## orthorhombic O5V2 (Pmmn, #59), based on the r²SCAN-rVV10 crystal structure
r2SCAN0 results
computed electronic band gap: 4.3 eV
measured: optical gap = 2.3 eV (orthorhombic layered (Pmmn), single crystal, 300 K, transmission EELS)

## CsO3V (Pbcm, #57)
LAK results
mean atomic volume: 19 A^3/atom
measured: volume = 19.11 Å³/atom (diffraction)

## chalcopyrite MgSiP2 (I-42d)
revTPSS results
mean atomic volume: 21 A^3/atom
measured: volume = 20.65 Å³/atom (diffraction)

## BaF4Mn (Cmc21, #36)
r2SCAN+U results
remark: in its own antiferromagnetic order
net spin moment: 0.0 μB per atom

## pyrite-type As2Pt
revPBE+D3 results
elastic stiffness constant C33: 333 GPa
elastic stiffness constant C44: 74.8 GPa
elastic stiffness constant C66: 74.8 GPa

## LiN3 (C2/m, #12)
vdW-DF3-opt2 results
elastic stiffness constant C33: 148 GPa
elastic stiffness constant C44: 3.8 GPa
elastic stiffness constant C66: 22.7 GPa

## orthorhombic MnO3Tb
optB86b-vdW results
remark: 4f moments left out
μ_spin(Mn): 3.01 μ_B
measured: ordered moment = 3.95 μB (for Mn, the largest moment in an elliptical cycloid, at 12 K, by neutron diffraction, on a powder)

## SrIn2As2 (P63/mmc)
revTPSS results
G (polycrystalline average): 28.6 GPa
tensile modulus (isotropic): 70.8 GPa
effective isotropic Poisson ratio: 0.241
elastic stiffness constant C11: 85.6 GPa
elastic stiffness constant C12: 26.2 GPa
elastic stiffness constant C13: 25.9 GPa

## Na2CdGe2Se6 (Cc)
PBE results
mean atomic volume: 29 A^3/atom
measured: volume = 27.11 Å³/atom (296 K, diffraction)

## FeGeH6O6 (P1, #1)
B3LYP results
computed electronic band gap: 3.5 eV

## Ag (Fm-3m, #225)
revPBE+D3 results
mean atomic volume: 17 A^3/atom
measured: volume = 16.87 Å³/atom (diffraction)

## ClInS4Sb2 (C2/m, #12)
BLYP results
remark: it relaxed far from the starting structure
mean atomic volume: 32 A^3/atom
measured: volume = 24.32 Å³/atom (293 K, diffraction)

## K2Mo3O10 (C2/c, #15)
PBEsol results
high-frequency dielectric constant: 3.28

## AsClHg3S4 (P63mc, #186)
PBEsol results
a-axis lattice constant: 7.445 angstrom
lattice constant c: 8.964 angstrom
measured: a = 7.451, c = 9.003 Å (hexagonal)

## Re2P (Pnma)
PBE results
ΔHf: -0.3 eV atom⁻¹

## alpha-Si2U
vdW-DF-cx results
μ_spin(U): 1.58 μ_B

## YAB (Al3B4O12Y) (R32, #155)
PBE results
G (polycrystalline average): 83.6 GPa
tensile modulus (isotropic): 218 GPa
effective isotropic Poisson ratio: 0.304
elastic stiffness constant C11: 381 GPa
elastic stiffness constant C12: 190 GPa
elastic stiffness constant C13: 87.3 GPa
measured: C11 = 404.7 GPa (295 K, ultrasonic pulse-echo), C12 = 211.4 GPa (295 K, ultrasonic pulse-echo), C13 = 97.5 GPa (295 K, ultrasonic pulse-echo)

## Mo2BC (Cmcm)
MS2 results
K0: 338 GPa

## defect chalcopyrite Ga2S4Zn
r2SCAN results
atomization energy per atom: 3.58 eV atom⁻¹

## CeRhIn5 (P4/mmm)
r2SCAN+D4 results
mean atomic volume: 23 A^3/atom

## stibnite-type Bi2S3
PBE+D3, under hydrostatic pressure results
K0: 40 GPa
measured: bulk modulus = 36.6 GPa

## GaGd4S9Sb (Aea2, #41)
r2SCAN results
μ_spin(Gd): 6.97 μ_B

## rocksalt CoO (Fm-3m, #225)
MS2 results
remark: the mean of the levels into which its lower symmetry splits it
transverse optical phonon frequency at the Γ point: 339 cm^-1
measured: zone-centre TO phonon = 349 cm⁻¹ (infrared)

## O6Sb2Zn (P42/mnm, #136)
optB86b-vdW results
a-axis lattice constant: 4.714 angstrom
lattice constant c: 9.394 angstrom
measured: a = 4.653, c = 9.28 Å (single crystal, X-ray diffraction)